| Crystal | Space group | System | Theory | Remark | Highest optical phonon frequency at Γ [cm^-1] | experimental value |
|---|---|---|---|---|---|---|
| In5GaP2Sb4 | Cm, no. 8 | - | PET-MAD-S 1.6+D3(BJ) (machine-learned potential) | without LO-TO splitting | 325 | - |
| Zr4VN5 | R-3m, no. 166 | - | PET-OMat-S (machine-learned potential) | without LO-TO splitting | 521 | - |
| SrCo2 | Fd-3m, no. 227 | - | r2SCAN | without LO-TO splitting | 195 | - |
| TaWCo6 | P-6m2, no. 187 | - | PBEsol | without LO-TO splitting | 313 | - |
| Ba2NF | P-3m1, no. 164 | - | PBE | without LO-TO splitting | 410 | - |
| zinc-blende ZnS | F-43m | - | LDA | without LO-TO splitting | 298 | highest zone-centre phonon = 277 cm⁻¹ (Raman scattering at room temperature) |
| Co3Ir2Si10 | R-3m, no. 166 | - | PBEsol | without LO-TO splitting | 375 | - |
| LiNiAl2 | Fm-3m | at 2 GPa | PBE | without LO-TO splitting | 484 | - |
| TiTa | Cmmm, no. 65 | -2.4% strain applied along the [100] axis | PBE | without LO-TO splitting | 167 | - |
| K2InAs | P63/mmc | - | PBEsol | without LO-TO splitting | 139 | - |
| InPS2 | P-6m2, no. 187 | - | PET-MAD-S 1.6 (machine-learned potential) | without LO-TO splitting | 408 | - |
| wurtzite BP | P63mc, no. 186 | - | PBEsol | without LO-TO splitting | 807 | BP (zinc blende, F-43m): highest zone-centre phonon = 794 cm⁻¹ (300 K, Raman scattering) |
| Sc4GeAlC2 | P-6m2 | - | SevenNet-l3i5 (machine-learned potential) | without LO-TO splitting | 552 | - |
| β-MgCl2 | - | - | PBE+D3(BJ) | without LO-TO splitting | 349 | - |
| VWN2 | Pmm2, no. 25 | - | PBE | without LO-TO splitting | 631 | - |
| rock-salt InN | - | +1.5% strain along the [001] axis, no transverse cell relaxation | GFN1-xTB (tight binding) | without LO-TO splitting | 261 | InN (F-43m): highest zone-centre phonon = 457 cm⁻¹ (film, Raman scattering) |
| MgWO4 | I41/amd | - | PET-MAD-S 1.6 (machine-learned potential) | without LO-TO splitting | 982 | MgWO4 (wolframite, P2/c): highest zone-centre phonon = 916.8 cm⁻¹ (298 K, highest Raman-active mode, Ag; infrared modes not listed, Raman spectroscopy) |
| ThRh2Si2 | I4/mmm | +2.4% biaxial strain in the (100) plane | PBEsol | without LO-TO splitting | 376 | - |
| MgAg3 | P63/mmc, no. 194 | - | PET-OMat-S (machine-learned potential) | without LO-TO splitting | 203 | - |
| Sb3N5 | Cmcm | - | revPBE | without LO-TO splitting | 803 | - |
| scheelite SrWO4 | I41/a, no. 88 | under 4 GPa | PBE | without LO-TO splitting | 912 | SrWO4 (I41/a) at ambient pressure: highest zone-centre phonon = 921 cm⁻¹ (room-temperature Raman scattering) |
| Sr3O2Se | P-3m1, no. 164 | - | PBEsol | without LO-TO splitting | 383 | - |
| Ga4SbP4As | R3m, no. 160 | - | GFN1-xTB (tight binding) | without LO-TO splitting | 340 | - |
| LiMgH2 | P4/mmm, no. 123 | - | MACE-MPA-0 (machine-learned potential) | without LO-TO splitting | 1502 | - |
| ordered Ge0.75Si0.25 | P3m1, no. 156 | - | Tersoff (force field) | without LO-TO splitting | 435 | - |
| ZrPCl | P3m1, no. 156 | -0.8% biaxial strain parallel to (0001) | PBE+D3(BJ) | without LO-TO splitting | 362 | - |
| InGa2As3 | I-4m2, no. 119 | +1.6% biaxial strain parallel to (001) | PBEsol | without LO-TO splitting | 244 | - |
| Si | - | two-dimensional (2D) nanosheet | PET-OMat-S (machine-learned potential) | without LO-TO splitting | 574 | - |
| ordered InP0.5Sb0.5 | R3m, no. 160 | under 8 GPa | r2SCAN | without LO-TO splitting | 340 | - |
| CdCl2 | R-3m, no. 166 | +2% (0001) biaxial strain, out-of-plane dimension fixed | r2SCAN+D3(BJ)-ATM | without LO-TO splitting | 221 | - |
| anatase-type SnO2 | I41/amd | on the lattice of ZrO2 | PBEsol | without LO-TO splitting | 732 | unstrained SnO2 (rutile, P42/mnm): highest zone-centre phonon = 776 cm⁻¹ (B2g Raman) |
| SrHfP2 | R-3m | - | SevenNet-l3i5 (machine-learned potential) | without LO-TO splitting | 304 | - |